Computed values

| crystal | space group | system | lab value | method | remark | result |
|---|---|---|---|---|---|---|
| tetragonal Al₂IrRu₃Ti₂ | I4̄m2, tetragonal | - | - | GGA-PBEsol | without LO-TO splitting | highest zone-center phonon 391 cm-1 |
| tetragonal Br₂Cl₄K₂Mn | I4/mmm, tetragonal | - | - | r²SCAN | - | largest spin moment on one atom 3.063 μB |
| tetragonal CuSi₂Ta | P4/nmm, tetragonal | - | - | PET-OMat-S (machine-learned potential) | - | elastic constant C44 101.0 GPa; Poisson's ratio (Hill average) 0.300; longitudinal speed of sound in a polycrystal 5.446 km/s; transverse speed of sound in a polycrystal 2.909 km/s; elastic Debye temperature 398.9 K |
| rhombohedral AlBi₂O₆Sc | R3, rhombohedral | +0.75% biaxial strain in the (0001) plane | - | r²SCAN | - | lowest optical phonon at the zone centre (negative if imaginary) 72.44 cm⁻¹; mean electronic relative permittivity 5.456; long-wavelength refractive index (mean over directions) 2.336; birefringence (extraordinary less ordinary index) -0.067 |
| CrAu3 | Pm-3m | - | - | GGA-PBEsol | - | formation energy 0.10 eV/atom |
| BaSiN2 | I-42d | - | - | GGA-PBEsol | - | elastic constant C13 114.3 GPa; elastic constant C33 151.9 GPa; elastic constant C44 40.42 GPa; Poisson's ratio (Hill average) 0.355; longitudinal speed of sound in a polycrystal 5.944 km/s; transverse speed of sound in a polycrystal 2.818 km/s |
| cubic Au₃Cu | Pm3̄m, cubic | +1.2% shear strain between [110] and [001] | - | GGA-PBEsol | without LO-TO splitting | highest zone-center phonon 169 cm-1 |
| trigonal CrMoS₈Sn₂ | P3m1, trigonal | - | - | r2SCAN+rVV10 | not the ground state | density 4.379 g/cm³; lattice constant a 3.408 Å; lattice constant c 24.20 Å |
| RuCo2Al3 | P4/mmm | - | - | GGA-PBEsol | - | formation energy -0.62 eV/atom |
| orthorhombic MnO₆Pd₂Pt | Cmmm, orthorhombic | - | - | r2SCAN+rVV10 | - | density of states within about 0.2 eV of the Fermi level 0.366 states/eV per atom; spin polarisation near the Fermi level -9.89 %; largest spin moment on one atom 4.295 μB |
| KTaN2 | I-42d | - | - | r²SCAN | - | lattice constant a 5.833 Å; lattice constant c 8.629 Å; density 5.612 g/cm³; mean distance to the nearest neighbour 2.172 Å |
| RhAg | P-3m1 | on the lattice of RhPd | - | DFT-LDA | - | density of states within about 0.2 eV of the Fermi level 1.012 states/eV per atom; mean Fermi velocity 3.610 10⁵ m/s |
| trigonal HgMg₃S₆Zn₂ | P3m1, trigonal | - | - | B3PW91 | - | volume 22.4 Å³/atom |
| hcp Co | P63/mmc | -2% uniaxial strain along [1-100] | - | GGA-PBEsol | without LO-TO splitting | highest zone-center phonon 266 cm-1 |
| LiLaS2 | P-3m1 | on the lattice of LiYS2 | - | HSE | - | calculated band gap 2.47 eV |
| ε-Fe₃N | - | - | volume = 10.58 Å³/atom (diffraction) | HSE | doubtful | volume 11.3 Å³/atom |
| orthorhombic O₄TaV | F222, orthorhombic | - | - | r²SCAN | not the ground state | calculated band gap 0.00 eV |
| Li2Ga | Cmcm | -2% uniaxial strain along [010] | Li2Ga (Cmcm): a = 4.562, b = 9.542, c = 4.364 Å (X-ray diffraction, on the paper's own axes) | r²SCAN | - | lattice constant a 4.535 Å; lattice constant b 9.194 Å; lattice constant c 4.335 Å; density 3.072 g/cm³; mean distance to the nearest neighbour 2.626 Å; shortest distance from Ga to its first shell of neighbours 2.588 Å |
| hexagonal GaNi₂Sb | P6̄m2, hexagonal | on the lattice of Ni2SnSb | - | r²SCAN | - | resistivity at 300 K 11.2 μΩ cm |
| hexagonal Ge₂Ta | P6₂22, hexagonal | +1.5% shear strain between [0001] and [1-100] | unstrained Ge2Ta (C40, P6222): band gap = 0 eV (a metal, no gap) | EV93 | - | calculated band gap 0.00 eV |
| cubic Cd₂La | Fd3̄m, cubic | - | - | optB88-vdW | - | formation energy -0.38 eV/atom |
| LiScNiSi | F-43m | -1.2% biaxial strain in the (001) plane | - | WC | - | calculated band gap 0.73 eV |
| monoclinic O₈Sn₃Zn₂ | C2/m, monoclinic | - | - | r²SCAN | - | volume 12.4 Å³/atom |
| tetragonal ordered MgIn₀.₇₅Ga₀.₂₅ | P4/mmm, tetragonal | - | - | GGA-PBEsol | - | volume 21.5 Å³/atom |